DFT results

[PBEsol] As1 Sc2 Sn1 [R-3m] (remark: doubtful): unscreened plasma energy in the basal plane = 4.027 eV, intraband plasma energy for polarisation parallel to the c axis = 2.384 eV, (ρλ)_c = 35.08 10⁻¹⁶ Ω m²
[r2SCAN+D3(BJ)-ATM] N2 Sr1 Ti1 [I-42d] (remark: doubtful): me* = 1.67 m_0
[PBEsol] Au1 Cl3 Cs2 K2 [P4/mmm]: enthalpy of formation = -1.48 eV/atom
[LDA] ordered ZrS1.5Te0.5 [P3m1], +1% biaxial strain in (0001), no Poisson relaxation: density of states N(E) averaged over approximately EF ± 0.2 eV = 0.253 states/eV per atom
[rev-vdW-DF2] Co4 Rh1 Ti1 [F-43m] (remark: doubtful: it includes the strain energy of another functional's geometry): enthalpy of formation = -0.21 eV/atom
[HSEsol] Mg1 Pd1 Pt1 Si1 [F-43m]: bulk elastic modulus = 174 GPa
[GFN1-xTB (tight binding)] ordered Sn0.25Ge0.625Si0.125 [P3m1], uniaxially strained by -1.5% along [0001]: strain energy = 1.859 meV atom⁻¹, σ (uniaxial, tension positive) = -1.555 GPa
[HSE03] Au1 Ga2 [Ibam]: volume per atom = 18.1 Å^3/atom; vs lab value: Au1 Ga2 (Fm-3m): volume 18.57 Å³/atom (diffraction)